Compound & Symmetry & Case & Functional & Remark & Result & experimental value \\
\hline
ZnGeSe & P3m1 & - & mBEEF & - & optical reflectance for 589 nm light 69.45 %; index of refraction at 589 nm 2.984; k (589 nm) 4.816; index of refraction at 193 nm 0.986; k (193 nm) 1.673 & - \\
MnGa$_{4}$ & Im-3m & biaxially strained by -1% in the (110) plane & MVS & not the ground state & net magnetization 0.16 μB/atom & - \\
KLuO$_{2}$ & P6$_{3}$/mmc & under 10 GPa & DSH & - & computed E$_{gap}$ 7.44 eV & - \\
minium (red lead) & - & - & GGA-PBEsol & - & electron band mass 0.36 m0 & - \\
Ca$_{7}$Bi$_{3}$O$_{2}$ & I4/mmm & biaxially strained by +2.4% in the (001) plane & r²SCAN+D3(BJ) & doubtful & strain-induced change in total energy 6.247 meV atom⁻¹ & - \\
Ba2Y2S5 & Ima2 & - & PET-OMAD-S (machine-learned potential) & - & mean atomic volume 29.5 Å³ per atom & - \\
nickeline (nickel arsenide) & - & biaxially strained by +3% in the (10-10) plane & r²SCAN & - & density of states within about 0.2 eV of the Fermi energy 0.513 states/eV per atom; ⟨v$_{F}$⟩ 5.931 10⁵ m/s; strain-induced change in total energy 14.70 meV atom⁻¹; average in-plane stress (σ$_{xx}$ + σ$_{yy}$)/2 (tensile > 0) 5.645 GPa & - \\
ordered Mg$_{0.4}$Cd$_{0.2}$Zn$_{0.4}$Se & I-4m2 & under uniaxial strain of +3.6% in the [100] direction, other dimensions fixed & HSE & - & average nearest-neighbor distance ⟨d$_{NN}$⟩ 2.558 Å; minimum first-shell coordination distance d$_{min}$ of Mg 2.580 Å; maximum distance from Mg to its first-shell neighbors 2.607 Å & - \\
Ga$_{5}$AlN$_{3}$As$_{3}$ & P3m1 & biaxially strained by +2.4% in the (0001) plane & r²SCAN & - & density of states within about 0.4 eV of the Fermi energy 0.087 states/eV per atom; strain-induced change in total energy 12.21 meV atom⁻¹; average in-plane stress (σ$_{xx}$ + σ$_{yy}$)/2 (tensile > 0) 4.806 GPa & - \\
Cs$_{2}$CaZn$_{2}$Te$_{4}$ & C2/m & - & r²SCAN & - & theoretical density 4.798 g/cm³; average nearest-neighbor distance ⟨d$_{NN}$⟩ 2.969 Å; lattice parameter a 17.14 Å; b-axis length 4.494 Å; c-axis length 8.974 Å; lattice angle β of the conventional cell 108.5 degrees & - \\
Cu6Hf2TiAs6 & P-31m & - & r²SCAN & - & density of states within about 0.4 eV of the Fermi energy 0.273 states/eV per atom & - \\
C$_{4}$H$_{4}$N$_{8}$ & P2$_{1}$/c & under 6 GPa & DFT-LDA & - & electron band mass 1.27 m0 & - \\
ordered CdS$_{0.2}$Se$_{0.2}$Te$_{0.6}$ & Cm & biaxially strained by +4.5% in the (001) plane & r²SCAN & - & computed minimum direct band gap 0.839 eV & - \\
Ta$_{2}$TiWCo$_{8}$ & P-4m2 & - & vdW-DF & - & density of states within about 0.4 eV of the Fermi energy 1.543 states/eV per atom; spin polarization P close to the Fermi level -15.18 %; maximum site-projected spin moment 0.543 μB & - \\
MgAg2GeSe4 & I-42m & - & rSCAN & - & computed E$_{gap}$ 0.59 eV & - \\
Co$_{8}$BC$_{3}$ & C2/m & FM ordering & r²SCAN & doubtful & formation energy per atom 0.17 eV atom⁻¹ & - \\
Fe$_{4}$Co$_{5}$ & I4/mmm & - & MEAM (force field) & - & mean atomic volume 11.5 Å³ per atom & - \\
Fe$_{2}$Pd$_{9}$Bi & P4/mmm & - & r²SCAN & - & density of states within about 0.4 eV of the Fermi energy 0.662 states/eV per atom; spin polarization P close to the Fermi level -40.47 %; maximum site-projected spin moment 3.650 μB & - \\
PtAuO$_{2}$ & P2/m & - & SevenNet-l3i5 (machine-learned potential) & - & formation energy per atom -0.19 eV atom⁻¹ & - \\
YbAg2 & Fd-3m & - & GGA-PBEsol & doubtful: two programs disagree under PBEsol & density of states within about 0.2 eV of the Fermi energy 0.656 states/eV per atom & - \\
CO$_{2}$ (carbon dioxide) & P4$_{2}$/mnm & - & rVV10 & - & C33 15.14 GPa; C44 8.33 GPa; ν (Hill average) 0.301 & CO2 (Pa-3): Poisson's ratio = 0.26 (80 K) \\
BaLiNiF6 & C2 & - & MACE-MPA-0 (machine-learned potential) & doubtful & lowest zone-centre optic mode frequency (negative when imaginary) 54.47 1/cm & - \\
CuC2N3 & Pnma & -2% biaxial strain in the (001) plane & GGA-PBEsol & - & mean atomic volume 13.7 Å³ per atom & - \\
Sc$_{4}$Ag$_{2}$MgAl & R-3m & uniaxial strain ε = +2.25% along [11-20] & LDA (VWN) & - & density of states within about 0.2 eV of the Fermi energy 1.136 states/eV per atom & - \\
C$_{10}$H$_{4}$Cl$_{2}$N$_{2}$S & P-1 & under 1.5 GPa & DFT-LDA & doubtful & electron band mass 2.28 m0 & - \\
TaMoN & P4/nmm & under uniaxial strain of +2% in the [001] direction, other dimensions fixed & vdW-DF3-opt2 & - & computed E$_{gap}$ 0.00 eV & - \\
Ba4YSbO8 & Cmmm & - & GGA-PBEsol & - & mean atomic volume 16.7 Å³ per atom & - \\
LaYbSe$_{2}$S & Cmc2$_{1}$ & uniaxial strain ε = +0.75% along [010] & HSE & 4f levels left out & computed E$_{gap}$ 1.31 eV & - \\
SnPt2SSe5 & P3m1 & - & HSE06+D3(BJ) & - & density of states within about 0.2 eV of the Fermi energy 0.073 states/eV per atom & - \\
Cd$_{2}$PbO$_{4}$ & Pbam & - & MN12-SX & - & computed E$_{gap}$ 1.26 eV & Cd2PbO4 (amorphous): optical gap = 1.8 eV \\
YBiO4 & I41/amd & -1.6% biaxial strain in the (001) plane & HSE & - & computed E$_{gap}$ 2.46 eV & - \\
ordered Zn$_{0.875}$Hg$_{0.125}$Se$_{0.875}$Te$_{0.125}$ & P3m1 & uniaxial strain ε = -2% along [0001] & GGA-PBEsol & - & electron band mass 0.07 m0 & - \\